According to hybrid DFT (HSE06), substitutional S on the O site (site 2 of 2) in orthorhombic LaGaO3 (substituted fraction x = 1/24) has a theoretical widest band gap in the vicinity of the Fermi level of 4.535 eV and a theoretical E_gap (HOMO-LUMO) of 4.535 eV. When undoped LaGaO3 (Pnma) is measured, the band gap is 4.4 eV.